We ran r2SCAN on Sr4Ni4Sn2Si3Ge3 (space group Cm) and found that its density is 5.762 g/cm^3, its mean nearest-neighbour distance is 2.595 angstrom, its lattice parameter a is 8.852 angstrom, its b is 8.442 angstrom, its unit-cell edge length c is 8.956 angstrom and its interaxial angle β in the conventional cell is 104.4 deg.

We ran HSE06 on calcium scandium indium oxide (Ca2ScIn3O8) (space group Cm) and found that its density is 5.707 g/cm^3, its mean nearest-neighbour distance is 2.148 angstrom, its lattice parameter a is 10.47 angstrom, its b is 3.174 angstrom, its unit-cell edge length c is 10.46 angstrom and its interaxial angle β in the conventional cell is 90.03 deg.

We ran r2SCAN on Ta3Nb5Pb intermetallic (space group Imm2) and found that its density is 11.95 g/cm^3, its mean nearest-neighbour distance is 2.835 angstrom, its mean interatomic distance between niobium and its 14 nearest neighbouring atoms is 3.088 angstrom and its mean interatomic distance between tantalum and its 14 nearest neighbouring atoms is 3.093 angstrom.

When NiPt2I9 (space group P321) is calculated with PBEsol, the density is 7.028 g/cm^3, the mean nearest-neighbour distance is 2.700 angstrom, the lattice parameter a is 6.692 angstrom, the unit-cell edge length c is 9.692 angstrom, the mean interatomic distance between platinum and its 6 nearest neighbouring atoms is 2.703 angstrom and the mean interatomic distance between nickel and its 6 nearest neighbouring atoms is 2.724 angstrom.

When Ag3Br2Cl3 (space group Cm) is calculated with r2SCAN, the density is 4.782 g/cm^3, the mean nearest-neighbour distance is 2.497 angstrom, the lattice parameter a is 11.50 angstrom, the b is 6.196 angstrom, the unit-cell edge length c is 8.036 angstrom and the interaxial angle β in the conventional cell is 134.3 deg.

When CsRbTlCl5 (space group Imm2) is calculated with HSE06, the density is 3.333 g/cm^3, the mean nearest-neighbour distance is 2.778 angstrom, the mean interatomic distance between cesium and its 10 nearest neighbouring atoms is 3.746 angstrom and the mean interatomic distance between rubidium and its 10 nearest neighbouring atoms is 3.749 angstrom.

We ran r2SCAN on Ti9Zn3CN2 (space group P-3m1) and found that its density is 5.330 g/cm^3, its mean nearest-neighbour distance is 2.221 angstrom, its lattice parameter a is 5.811 angstrom, its unit-cell edge length c is 7.105 angstrom, its mean interatomic distance between nitrogen and its 6 nearest neighbouring atoms is 2.049 angstrom and its mean interatomic distance between carbon and its 6 nearest neighbouring atoms is 2.062 angstrom.

When ScTa5Nb3 intermetallic (space group Imm2) is calculated with r2SCAN, the density is 12.21 g/cm^3, the mean nearest-neighbour distance is 2.798 angstrom, the lattice parameter a is 3.326 angstrom, the b is 10.03 angstrom, the unit-cell edge length c is 10.02 angstrom and the mean interatomic distance between niobium and its 8 nearest neighbouring atoms is 2.872 angstrom.

We ran rVV10 on SnReS4 (space group Cm) (remark: doubtful: the cells may differ in a second way, such as a distortion that only some of them made, so their differences needn't come from the stated change) and found that its density is 5.739 g/cm^3 and its mean nearest-neighbour distance is 2.515 angstrom.

When CoRh2Pd12 intermetallic (space group C2/m) is calculated with r2SCAN, the density is 11.66 g/cm^3, the mean nearest-neighbour distance is 2.707 angstrom, the lattice parameter a is 4.746 angstrom, the b is 8.221 angstrom, the unit-cell edge length c is 11.36 angstrom and the interaxial angle β in the conventional cell is 97.96 deg.

We ran r2SCAN on Mg2PdIn intermetallic (space group P4/mmm) and found that its density is 6.062 g/cm^3, its mean nearest-neighbour distance is 2.943 angstrom, its mean interatomic distance between palladium and its 12 nearest neighbouring atoms is 2.969 angstrom and its mean interatomic distance between magnesium and its 12 nearest neighbouring atoms is 2.969 angstrom.

We ran HSE06 on Na2CdSiSe3S (space group Cm) and found that its density is 4.029 g/cm^3, its mean nearest-neighbour distance is 2.446 angstrom, its lattice parameter a is 6.645 angstrom, its b is 10.74 angstrom, its unit-cell edge length c is 6.151 angstrom and its interaxial angle β in the conventional cell is 121.3 deg.

When Cr8Co intermetallic (space group I4/mmm) is calculated with PBEsol, the density is 7.891 g/cm^3, the mean nearest-neighbour distance is 2.416 angstrom, the lattice parameter a is 8.419 angstrom, the unit-cell edge length c is 2.820 angstrom and the mean interatomic distance between chromium and its 12 nearest neighbouring atoms is 2.555 angstrom.

We ran PBEsol on MnFe2Co2 intermetallic (space group P-1) and found that its density is 8.631 g/cm^3, its mean nearest-neighbour distance is 2.408 angstrom, its lattice parameter a is 4.637 angstrom, its b is 4.655 angstrom, its unit-cell edge length c is 6.106 angstrom and its mean interatomic distance between iron and its 8 nearest neighbouring atoms is 2.421 angstrom.

When oP10-iron tetraboride is calculated with r2SCAN, the density is 4.633 g/cm^3, the mean nearest-neighbour distance is 1.753 angstrom, the lattice parameter a is 4.511 angstrom, the b is 5.251 angstrom, the unit-cell edge length c is 2.999 angstrom and the mean interatomic distance between iron and its 12 nearest neighbouring atoms is 2.133 angstrom. As measured, it has a = 4.579, b = 5.298, c = 2.999 Å (orthorhombic Pnnm, single crystal X-ray diffraction, on the paper's own axes).

We ran r2SCAN on Al2Mo3W2 (space group R-3m) and found that its density is 10.85 g/cm^3, its mean nearest-neighbour distance is 2.634 angstrom, its lattice parameter a is 4.446 angstrom, its unit-cell edge length c is 19.02 angstrom, its mean interatomic distance between tungsten and its 8 nearest neighbouring atoms is 2.729 angstrom and its mean interatomic distance between molybdenum and its 8 nearest neighbouring atoms is 2.701 angstrom.

We ran PBEsol on Gd3Pd3Cd2Sn intermetallic (space group Amm2) and found that its density is 9.798 g/cm^3, its mean nearest-neighbour distance is 2.838 angstrom, its lattice parameter a is 3.890 angstrom, its b is 13.14 angstrom, its unit-cell edge length c is 7.521 angstrom and its mean interatomic distance between tin and its 4 nearest neighbouring atoms is 2.759 angstrom.

We ran r2SCAN on scandium tantalum niobium oxide (Sc2TaNbO8) (space group P2) and found that its density is 5.802 g/cm^3, its mean nearest-neighbour distance is 1.946 angstrom, its mean interatomic distance between tantalum and its 6 nearest neighbouring atoms is 2.013 angstrom and its mean interatomic distance between niobium and its 6 nearest neighbouring atoms is 2.016 angstrom.

We ran r2SCAN+rVV10 on zirconium titanium tungsten telluride (ZrTiWTe6) (space group P312) and found that its density is 7.241 g/cm^3, its mean nearest-neighbour distance is 2.778 angstrom, its lattice parameter a is 6.507 angstrom, its mean interatomic distance between titanium and its 6 nearest neighbouring atoms is 2.776 angstrom and its mean interatomic distance between tungsten and its 6 nearest neighbouring atoms is 2.767 angstrom.

We ran r2SCAN on scandium bismuth telluride (Sc3Bi2Te) (space group C2/c) and found that its density is 7.059 g/cm^3, its mean nearest-neighbour distance is 2.975 angstrom, its lattice parameter a is 7.316 angstrom, its b is 12.69 angstrom, its unit-cell edge length c is 7.315 angstrom and its interaxial angle β in the conventional cell is 109.5 deg.

We ran r2SCAN on Ba3Sr3BiSb2Cl3 (space group Cm) and found that its density is 4.500 g/cm^3, its mean nearest-neighbour distance is 3.293 angstrom, its lattice parameter a is 8.498 angstrom, its b is 14.73 angstrom, its unit-cell edge length c is 7.803 angstrom and its interaxial angle β in the conventional cell is 111.2 deg.

When W4Co8NiPt3 intermetallic (space group I4/mmm) is calculated with r2SCAN, the density is 15.51 g/cm^3, the mean nearest-neighbour distance is 2.524 angstrom, the lattice parameter a is 7.494 angstrom, the unit-cell edge length c is 7.057 angstrom, the mean interatomic distance between platinum and its 12 nearest neighbouring atoms is 2.618 angstrom and the mean interatomic distance between nickel and its 12 nearest neighbouring atoms is 2.542 angstrom.

When Cs4BaCaCl4IBr3 (space group Amm2) is calculated with HSE06, the density is 3.332 g/cm^3, the mean nearest-neighbour distance is 3.112 angstrom, the lattice parameter a is 8.034 angstrom, the b is 8.035 angstrom, the unit-cell edge length c is 18.80 angstrom and the mean interatomic distance between calcium and its 6 nearest neighbouring atoms is 2.817 angstrom.

When Pd2Pt2SiGe (space group Imma) is calculated with PBEsol, the density is 12.83 g/cm^3, the mean nearest-neighbour distance is 2.379 angstrom, the lattice parameter a is 5.376 angstrom, the b is 5.383 angstrom, the unit-cell edge length c is 12.59 angstrom and the mean interatomic distance between germanium and its 9 nearest neighbouring atoms is 2.621 angstrom.